Experiment gives BiS2 (monoclinic high-pressure phase, C2/m) a band gap of 1.1 eV (powder, UV-Vis-NIR spectroscopy). BiS2 (bismuth sulfide) (C2/m) (-1.6% uniaxial deformation along [001]) was studied in DFT (LDA), where its calculated band gap equals 0.9 eV.
Within DFT-HSE06, ordered Ba3Mo0.5W1.5O9 (R3) is found to have a calculated band gap of 4.5 eV.
RuCoNi2Si8 (ruthenium cobalt nickel silicide) (R-3m) (at 12 gigapascals) was studied in DFT-HSE06, where its calculated band gap equals 0.0 eV.
the Pd-Al-Sn compound Pd3Al2Sn3 (R-3m) was studied in DFT-r2SCAN, where its calculated band gap equals 0.0 eV.
CsTaAs2O8 (C2/m) (-0.5% biaxial strain in the (010) plane) was studied in TASK, where its calculated band gap equals 4.5 eV.
Within GLLB-SC, C3H9ClGe (P21/m) (at 4 gigapascals) is found to have a calculated band gap of 8.3 eV.
Ta2Y3N5O2 (I4/mmm) (at 15 gigapascals) was studied in DFT-HSE06, where its calculated band gap equals 1.3 eV.
Within HISS, Pt2NiSi3 (platinum nickel silicide) (R3m) ((11-20) in-plane biaxial strain of -2%) is found to have a calculated band gap of 0.0 eV.
Within DFT-r2SCAN, the Ti-Mo-Ru compound TiMoRu2 (P4/mmm) is found to have a calculated band gap of 0.0 eV.
Within evGW0@r2SCAN, ZrTeSe4 (C2/m) ((100) in-plane biaxial strain of +1.5%) is found to have a calculated band gap of 1.0 eV.
the Ni-Hg-Al-Ga compound Ni3HgAlGa (Pmmm) was studied in PBEsol+DMFT, where its calculated band gap equals 0.0 eV.
When unstrained TiSi (Pnma) is measured, the band gap is 0 eV (metallic, no gap). B27 TiSi (shear strain of +1.2% between the [001] and [100] directions) was studied in SCAN, where its calculated band gap equals 0.0 eV.
ordered GeS0.2Se0.6Te0.2 (R3m) was studied in DFT-HSE06, where its calculated band gap equals 0.5 eV.
C20Br14N4 (P-1) (at 3 GPa) was studied in HSE06+D3, where its calculated band gap equals 1.9 eV.
TiNb5B3 (titanium niobium boride) (R3) (fixed TiNb5C3 cell) was studied in DFT-HSE06, where its calculated band gap equals 0.0 eV.
Measurements on Ti3Sb (Pm-3n) find a band gap of 0 eV (a metal, no gap). Ti3Sb (titanium antimonide) (Pm-3n) was studied in DFT-r2SCAN, where its calculated band gap equals 0.0 eV.
CdB2C8N8 (P-3m1) was studied in DD-r2SCANH, where its calculated band gap equals 9.7 eV.
Within DFT-r2SCAN, AlTi2NbN4 (R3m) is found to have a calculated band gap of 0.0 eV.
Within revTPSS, NbGeC2 (P3m1) (+1% biaxial strain in the (0001) plane) is found to have a calculated band gap of 0.0 eV.
NiCuAl2 (Cmme) (on the lattice of IrCuAl2) was studied in HSEsol+SOC, where its calculated band gap equals 0.0 eV.
Within DFT-HSE06, ordered Cd0.4Mg0.6S0.6Se0.4 (Imm2) is found to have a calculated band gap of 2.8 eV.
Within HSE06+D3(BJ), HgTeSe2 (C2/m) is found to have a calculated band gap of 0.8 eV.
MgSiB4 (P6/mmm) (fixed MgAlB4 cell) was studied in HSE12, where its calculated band gap equals 0.0 eV.
Pb2Sb2S3Po2 (P-3m1) was studied in optB88-vdW (remark: doubtful: the gap is so narrow that the bands may be crossed or inverted), where its calculated band gap equals 0.1 eV.